When Tl7Fe2F11 (space group Imm2) is calculated with r2SCAN+U, the cell volume per atom is 18 Å³ per atom.
When CuLiRb2Br4 (space group No. 70) is calculated with DFT-PBE, the cell volume per atom is 33 Å³ per atom.
We ran r2SCAN+rVV10 on CsLuZn3Se5 (space group R3m) and found that its mass density is 5.83 g/cm3, its energy relative to competing phases is 42 meV/atom and its cohesive energy Ec is 3.66 eV atom⁻¹.
We ran DFT-r2SCAN on Cu2BaS2 (space group No. 69) and found that its cell volume per atom is 22 Å³ per atom. In experiments on Cu2BaS2 (Pnma), the volume is 19.51 Å³/atom (diffraction).
When KMgCl3 (potassium magnesium trichloride) (space group No. 127) is calculated with G0W0 with the Bethe-Salpeter equation (from r2SCAN), the energy of the lowest-lying direct excitonic state at the G₀W₀+BSE level is 7.53 eV and the computed binding energy of the exciton associated with the optical gap is 0.84 eV.
When Ir3Se2Br5 (space group No. 143) is calculated with DFT-HSE06, the computed band gap is 2.0 eV.
When ZrTiPb (space group I4/mmm) is calculated with DFT-r2SCAN, the magnetization M is 0.0 μ_B/atom.
We ran r2SCAN+U+rVV10 on Mo3FeLiCl12 (space group No. 149) and found that its maximum local moment m_max is 3.59 Bohr magnetons, its spontaneous magnetization is 0.03 T and its ferromagnetic stabilization energy relative to the lowest competing magnetic order is -76 meV per magnetic atom.
When tolovkite (IrSbS) (space group P213) is calculated with DFT-r2SCAN, the mass density is 10.26 g/cm3, the energy relative to competing phases is -110 meV/atom and the cohesive energy Ec is 4.80 eV atom⁻¹. As measured, it has a density of 10.45 g/cm³ (pyrite type, 298 K, ordered, X-ray density).
When AlBe4Cu (space group No. 166) is calculated with DFT-r2SCAN, the mass density is 3.70 g/cm3, the energy relative to competing phases is 11 meV/atom, the cohesive energy Ec is 3.87 eV atom⁻¹ and the N(EF) is 0.12 per eV per atom.
When V3ScKO5 (space group No. 6) is calculated with r2SCAN+U, the energy relative to competing phases is 38 meV/atom.
We ran DFT-PBE on TlAuBa (space group No. 189) and found that its cell volume per atom is 31 Å³ per atom.
We ran DFT-PBE on CoTiO3 (space group R-3) and found that its magnetization M is 0.0 μ_B/atom.
When U2O3Cl4 (space group No. 12) is calculated with r2SCAN+rVV10, the ΔHf is -2.7 eV atom⁻¹.
We ran r2SCAN+rVV10 on BaGeF4 (space group No. 12) and found that its mass density is 4.90 g/cm3, its energy relative to competing phases is 44 meV/atom and its cohesive energy Ec is 4.93 eV atom⁻¹.
When Mn3NaCs2F12 (space group No. 148) is calculated with DFT-PBE, the maximum local moment m_max is 3.18 Bohr magnetons, the spontaneous magnetization is 0.45 T and the ferromagnetic stabilization energy relative to the lowest competing magnetic order is 0.0 meV per magnetic atom.
We ran DFT-PBE on K2PtCl6-type MnRb2Cl6 and found that its mass density is 2.79 g/cm3, its energy relative to competing phases is -112 meV/atom and its cohesive energy Ec is 3.04 eV atom⁻¹.
When SnTi2B (space group No. 166) is calculated with the RPA on formation and cohesion (on PBEsol's orbitals), the E_coh (RPA) is 4.92 eV atom⁻¹.
When Sn2TlCsSe6 (space group No. 1) is calculated with HSEsol, the computed smallest direct gap is 1.98 eV, the mass density is 5.39 g/cm3 and the energy relative to competing phases is 16 meV/atom.
We ran DFT-r2SCAN on GdKTe4 (space group No. 125) and found that its maximum local moment m_max is 7.07 Bohr magnetons, its spontaneous magnetization is 0.00 T and its ferromagnetic stabilization energy relative to the lowest competing magnetic order is -3 meV per magnetic atom.
When NiSc2B2 (space group No. 71) is calculated with DFT-r2SCAN, the bulk modulus is 154 GPa.
We ran DFT-r2SCAN on Zn2Ni3Lu (space group No. 191) and found that its mass density is 9.47 g/cm3, its energy relative to competing phases is -4 meV/atom, its cohesive energy Ec is 3.93 eV atom⁻¹ and its N(EF) is 0.46 per eV per atom.
We ran r2SCAN+rVV10 on Sn2TiO4 (space group No. 135) and found that its cell volume per atom is 15 Å³ per atom.
We ran DFT-r2SCAN on CuAgF6 (space group No. 148) and found that its maximum local moment m_max is 1.06 Bohr magnetons and its spontaneous magnetization is 0.00 T.
We ran DFT-PBE on Ir2NdB2 (space group No. 70) (remark: 4f moments left out) and found that its magnetization M is 0.0 μ_B/atom.
When CaBeF4 (calcium tetrafluoroberyllate) (space group No. 88) is calculated with DFT-PBE, the ΔHf is -3.6 eV atom⁻¹.
We ran r2SCAN+rVV10 on Sr2BrCl3 (space group Pn-3m) and found that its ΔHf is -2.8 eV atom⁻¹.
When tavorite lithium iron sulfate fluoride (space group No. 2) (start: r²SCAN) is calculated with G0W0 from r2SCAN, the r2SCAN+G0W0 band gap is 4.91 eV, the minimum spin-conserving direct band gap (r2SCAN+G0W0) is 4.92 eV, the CBM spin splitting (G0W0, r²SCAN starting point) is 0.00 eV and the energy separation between the spin-up and spin-down valence band maxima in single-shot GW starting from r2SCAN is 0.00 eV.
When Fr2GeRnF6 (space group No. 139) (compare: mixture) is calculated with DFT-PBEsol, the V0 (PBEsol) is 23.90 Å³ per atom and the PBEsol formation energy is -2.447 eV atom⁻¹.
We ran r2SCAN+rVV10 on BiYTe3 (space group No. 11) and found that its magnetization M is 0.0 μ_B/atom.
When Cu3S2 (space group F-43m) is calculated with DFT-r2SCAN, the ΔHf is -0.2 eV atom⁻¹.
We ran r2SCAN+rVV10 on EuCaSi2P4 (space group No. 82) and found that its bulk modulus is 63 GPa.